α-GeTe (R3m), (11-20) surface, 6.3 Å film by MS2 (remark: doubtful: it includes the strain energy of another functional's geometry) → E_surf 0.4 J/m^2
rhombohedral NaTaN2 (#166), neutral vacancy on the Ta sublattice (V_Ta), 28 atoms per supercell by r2SCAN meta-GGA → average outward breathing displacement of the defect's nearest neighbours 0.196 Å, largest host-atom relaxation distance 0.201 Å
rhombohedral Sn2BiNbO6 (#146), 2D sheet, 1-layer slab by MS2 → CBM depth below vacuum 2.9 eV
hexagonal AuZn (#194) by RPBE → average DOS within approximately ±0.2 eV of the Fermi level 0.259 states/eV per atom, average electron speed at the Fermi level 10.58 10⁵ m/s
monoclinic InGa2Al3N6 (#8), neutral Al-on-Ga antisite defect (Al_Ga) (site 2 of 2), 36 atoms per supercell by DFT (PBE) → average outward breathing displacement of the defect's nearest neighbours -0.055 Å, largest host-atom relaxation distance 0.062 Å
tetragonal Sr2RuNbO6 (#87) by DFT (PBEsol) → average DOS within approximately ±0.4 eV of the Fermi level 0.298 states/eV per atom, spin polarisation of the electronic states near the Fermi level -53.44 %, largest single-site spin moment (m_max) 0.575 μB
monoclinic In2Ga2As3Sb (#8) by HSEsol (remark: doubtful: the step to a band edge, which was taken from another method's bands, may not hold here) → calculated band gap 0.0 eV
orthorhombic ZrTaMo2Si8 (#21) by DFT (PBE) → average DOS within approximately ±0.4 eV of the Fermi level 0.360 states/eV per atom
rhombohedral Sb2Te3 (#166), 2D sheet, N = 3 layers by PBE+D3(BJ) → avg. NN distance rNN 3.030 Å, vertical height h between the lowest and highest atoms 27.40 Å, average spacing between adjacent layers 10.02 Å
wolframite-type ZnWO4(001) surface, film thickness 4.9 Å by DFT-LDA → calculated minimum direct band gap 3.813 eV
hexagonal Na2ThF6(10-10) surface (#189), film thickness 20.7 Å by r2SCAN meta-GGA → avg. NN distance rNN 2.258 Å, distance between the top and bottom atomic planes of the slab 19.07 Å, shortest interatomic distance 2.194 Å
monoclinic ordered In0.5Ga0.5Se (#12), 2D sheet, N = 4 layers by RPBE+D3 → ionisation energy 5.0 eV
rock salt RbH(001) surface, film thickness 11.9 Å by DFT (PBEsol) → CBM depth below vacuum 0.7 eV
Ga5PAs4 (R3m), (11-20) surface, 6.0 Å film by HSE06+D3(BJ) → calculated band gap 0.9 eV [experiment: bulk Ga5PAs4 (alloy, F-43m): band gap 1.62 eV (300 K)]
monoclinic ordered Sb2Se1.5Te1.5(010) surface (#12), film thickness 8.3 Å by DFT (PBEsol) → calculated minimum direct band gap 0.910 eV
trigonal TiPb2S6 (#164), In substituting for Pb (In_Pb), site fraction 1/8 by r2SCAN meta-GGA (remark: doubtful) → M_tot per cell 0.007 μB, largest single-site spin moment (m_max) 0.000 μB
orthorhombic Nb2MoN3 (#63), neutral vacancy on the Nb sublattice (V_Nb), 36 atoms per supercell by r²SCAN+SOC → average DOS within approximately ±0.4 eV of the Fermi level 0.212 states/eV per atom
HfZrN2 (P-6m2), neutral Hf vacancy, 36-atom cell by DFT (PBE) → average DOS within approximately ±0.4 eV of the Fermi level 0.259 states/eV per atom
AuCu3-type ScIn3(111) surface, film thickness 5.1 Å by DFT (PBEsol) → work function φ 3.9 eV
monoclinic PdNiSi2(001) surface (#11), film thickness 11.9 Å by r2SCAN meta-GGA → average DOS within approximately ±0.2 eV of the Fermi level 0.407 states/eV per atom
monoclinic ordered Ga0.5Al0.5Sb (#8) by PET-OMat-S (machine-learned potential) → Hill shear modulus 21.55 GPa, Young's modulus (Voigt–Reuss–Hill average) 56.04 GPa, Poisson's ratio (Voigt–Reuss–Hill average) 0.300, longitudinal wave velocity of the polycrystalline aggregate 3.584 km/s, polycrystalline shear wave velocity 1.915 km/s, elastic-constant Debye temperature TD 220.7 K
HfPtS4 (C2/m), sheet, 1 layer by PBE+D3(BJ) → ionisation energy 6.0 eV
orthorhombic BN (#42), 2D sheet, N = 3 layers by rev-vdW-DF2 → hole effective mass (harmonic mean over directions) 0.707 m_0
rhombohedral La2TiBiO6 (#146), neutral H in an interstitial position (H_i), pure-element reservoirs, 30-atom supercell by PET-OMat-S (machine-learned potential) → ΔEf -0.1 eV
monoclinic RhIr3O8 (#10), neutral vacancy on the O sublattice (V_O) (site 2 of 4), pure-element reservoirs, 24-atom supercell by DFT (PBE) → ΔEf 3.1 eV
tetragonal spinel NiCr2O4, Cu substituting for Ni (Cu_Ni), site fraction 1/4 by DFT-LDA → average DOS within approximately ±0.4 eV of the Fermi level 0.538 states/eV per atom, spin polarisation of the electronic states near the Fermi level 94.51 %, M_tot per cell 16.99 μB, largest single-site spin moment (m_max) 2.564 μB
monoclinic InGaO3 (#12) by TPSS → formation enthalpy -1.7 eV/atom
rhombohedral ordered Sn0.25Si0.75(11-20) surface (#160), H-passivated thin film, t = 6.1 Å by DFT (PBE) → CBM depth below vacuum 3.4 eV
hexagonal MgScPtSi(10-10) surface (#186), film thickness 11.2 Å by DFT (PBEsol) → E_surf 1.5 J/m^2
orthorhombic As, 2D sheet, 1-layer slab by PBEsol+D3(BJ) → calculated band gap 0.3 eV [experiment: bulk As (black arsenic, Cmce): band gap 0.3 eV (direct, bulk)]
2H-WSe2, Cl substituting for Se (Cl_Se), (0001)-oriented, in-plane biaxial strain of +4.5%, 1 of 16 sites doped by PBE+D3(BJ) → ΔE_sub 1.1 eV
monoclinic SrSiN2 (#14), neutral vacancy on the Si sublattice (V_Si), 32 atoms per supercell by DFT (PBEsol) → average outward breathing displacement of the defect's nearest neighbours 0.249 Å, largest host-atom relaxation distance 0.548 Å